Simulation summary

Task: estimate the DD-r2SCANH result for a neutral cadmium vacancy defect (site 2 of 2) in ZnCd2S3 (Pmn21, orthorhombic) (24-atom cell) (remark: doubtful: the moment doesn't fit the electron count, so bands are partly filled on this k-mesh).
Answer: theoretical largest spacing between adjacent energy levels near the Fermi level 1.776 eV, theoretical energy separation between the highest filled and lowest empty states 0.000 eV, total magnetization of the cell 1 Bohr magnetons and largest local spin magnetic moment μ_spin 0.277 Bohr magnetons

Task: estimate the r2SCAN+rVV10 result for Cu2InAlO4 (Imm2).
Answer: theoretical largest spacing between adjacent energy levels near the Fermi level 1.322 eV and theoretical energy separation between the highest filled and lowest empty states 1.322 eV

Q: What does r2SCAN+D3(BJ) give for a neutral In interstitial in InAl3As3Sb (R3m) (32-atom cell)?
A: The theoretical largest spacing between adjacent energy levels near the Fermi level is 0.398 eV and the theoretical energy separation between the highest filled and lowest empty states is 0.000 eV.

Q: What does r2SCAN meta-GGA give for neutral hydrogen at an interstitial site in FeLa2NaO6 (R-3, rhombohedral) (30-atom cell)?
A: The theoretical largest spacing between adjacent energy levels near the Fermi level is 1.214 eV and the theoretical energy separation between the highest filled and lowest empty states is 0.000 eV.

Q: What does HSEsol give for iodine-site bromine in a sheet of NbO2I (25% Br)?
A: The theoretical largest spacing between adjacent energy levels near the Fermi level is 1.861 eV and the theoretical energy separation between the highest filled and lowest empty states is 1.861 eV.

As measured, undoped GaTaO4 (P2/c) has a band gap of 4.61 eV (powder, diffuse reflectance).
Task: estimate the DD-r2SCANH result for S substituting for O (next to 1 Ga and 2 Ta) in GaTaO4 (Cmmm) (1 in 16).
Answer: theoretical largest spacing between adjacent energy levels near the Fermi level 3.790 eV and theoretical energy separation between the highest filled and lowest empty states 3.790 eV

Task: estimate the HSE06 hybrid DFT result for CsAgS3 (C2/c).
Answer: theoretical largest spacing between adjacent energy levels near the Fermi level 2.390 eV and theoretical energy separation between the highest filled and lowest empty states 2.390 eV

Q: What does r2SCAN meta-GGA give for SnBa2Te3 (P-1, triclinic)?
A: The theoretical largest spacing between adjacent energy levels near the Fermi level is 2.040 eV and the theoretical energy separation between the highest filled and lowest empty states is 2.040 eV.

When undoped GeS2 (amorphous) is measured, the optical gap is 3.2 eV (298 K, approximate).
Q: What does HSE06 hybrid DFT give for a neutral H interstitial in tetragonal GeS2 (I-42d) (30-atom cell)?
A: The theoretical largest spacing between adjacent energy levels near the Fermi level is 2.089 eV, the theoretical energy separation between the highest filled and lowest empty states is 0.881 eV, the total magnetization of the cell is 1 Bohr magnetons and the largest local spin magnetic moment μ_spin is 0.151 Bohr magnetons.

Task: estimate the HSE06 hybrid DFT result for Sb substituting for Te in Cu2HgSiSe2Te2 (C2) (1 in 8).
Answer: theoretical largest spacing between adjacent energy levels near the Fermi level 0.560 eV and theoretical energy separation between the highest filled and lowest empty states 0.000 eV

Task: estimate the TPSSh result for ZrSnCl6 (R-3, rhombohedral).
Answer: theoretical largest spacing between adjacent energy levels near the Fermi level 3.001 eV and theoretical energy separation between the highest filled and lowest empty states 3.001 eV

Task: estimate the DD-PBE0 result for RaB2PbO6 (R-3, rhombohedral).
Answer: theoretical largest spacing between adjacent energy levels near the Fermi level 4.494 eV and theoretical energy separation between the highest filled and lowest empty states 4.494 eV